Calculated properties

Compound, Space group, Case, Theory, Remark, Volume [Å³/atom], measured
Ru3CoNiAl5, "P4mm, no. 99", external pressure of 8 GPa, r2SCAN+rVV10, -, 12.1, -
FePdPtAu5, "Pmm2, no. 25", -, EAM (force field), not the ground state, 15.7, -
C6H2F4O2, "P21/c, no. 14", -, rVV10, -, 10.4, -
TaW4V4, "I4/mmm, no. 139", -, r2SCAN+rVV10, -, 14.8, -
ordered BBr1.5I1.5, "Pm, no. 6", -, vdW-DF3-opt1, -, 33.2, -
FeRh2Se4, P-1, -, DFT (r2SCAN), -, 19.1, -
orthorhombic ZnGeN2, -, uniaxially strained by +2.25% along [100], SevenNet-l3i5+D3(BJ) (machine-learned potential), -, 11.6, unstrained ZnGeN2 (Pna21): volume = 11.40 Å³/atom (diffraction)
Ru13Sn3, Pm-3m, -, PET-OMat-S (machine-learned potential), -, 15.3, -
In3P2Sb, I4/mmm, -, hybrid DFT (HSE06), -, 23.2, -
Mg3Y3RhCuZn, "P-62c, no. 190", -, MACE-MPA-0 (machine-learned potential), -, 21.8, -
Ta8Ru3Zn, "P4/mmm, no. 123", external pressure of 4 GPa, PET-OMat-S (machine-learned potential), -, 16.5, -
BaAg2SiS3Se, "Cmm2, no. 35", -, hybrid DFT (HSE06), -, 24.1, -